Simulation summary

PBEsol predicts that Mg2HgZn2Te5 [I-4m2, No. 119] has a V/N of 31.4 Å3/atom.
r2SCAN gives Mg2CdHg3O6 [C2/m] a V/N of 14.3 Å3/atom.
TM gives CrIr2Ge [Fm-3m] a V/N of 13.9 Å3/atom.
PET-OMAD-S (machine-learned potential) gives Al2Mo5 [C2/m, No. 12] a V/N of 15.1 Å3/atom.
LDA predicts that TiFe4In [F-43m, No. 216] (remark: doubtful) has a V/N of 12.3 Å3/atom.
PBEsol gives Ga4AlInN6 [Cmmm, No. 65] a V/N of 9.8 Å3/atom.
rev-vdW-DF2 predicts that Hf2Ta2S5Se3 [P3m1] has a V/N of 21.5 Å3/atom.
PBEsol gives AgLi2PSe4 [I-42m, No. 121] a V/N of 22.6 Å3/atom.
r2SCAN predicts that SiGe10C3 [Imm2, No. 44] has a V/N of 17.9 Å3/atom.
PBEsol gives Cd3BeS2Te2 [Pm, No. 6] a V/N of 26.2 Å3/atom.
PBEsol predicts that LaY4 [R-3m, No. 166] has a V/N of 31.5 Å3/atom.
Stillinger-Weber (force field) predicts that zinc telluride (ZnTe) [R3m, No. 160] has a V/N of 28.4 Å3/atom. As measured, ZnTe (F-43m) has a volume of 28.08 Å³/atom (diffraction).
MEAM (force field) predicts that D022 VPt3 [I4/mmm] (-1.2% biaxial strain in the (001) plane) has a V/N of 14.3 Å3/atom. Experiment gives unstrained VPt3 (I4/mmm) a volume of 14.58 Å³/atom (diffraction).
r2SCAN predicts that Co4Pt3Ni3 [P3m1] has a V/N of 12.5 Å3/atom.
optPBE-vdW gives ScTeCl [Pmmn, No. 59] a V/N of 29.5 Å3/atom.
BEEF-vdW predicts that MgHg5S6 [C222, No. 21] has a V/N of 27.0 Å3/atom.
PBEsol predicts that Ba2LaBiO6 [R-3, No. 148] has a V/N of 16.8 Å3/atom.
LAK gives cubic K2LiAlH6 a V/N of 11.8 Å3/atom.
PET-OMat-S+D3(BJ) (machine-learned potential) predicts that SbAsTe3 [Pm] (Pm order with 67% unlike pairs) has a V/N of 30.8 Å3/atom.
r2SCAN predicts that AuCd2InSe4 [Cm, No. 8] has a V/N of 28.4 Å3/atom.
LDA gives Pd5PbP [P4/mmm, No. 123] a V/N of 15.4 Å3/atom.
rev-vdW-DF2 gives InZnI3 [C2/m, No. 12] a V/N of 38.3 Å3/atom.
SevenNet-0 (machine-learned potential) gives Cs2LuScTe4 [R-3m, No. 166] a V/N of 38.0 Å3/atom.
r2SCAN gives LiNiO6I [P312] a V/N of 10.8 Å3/atom.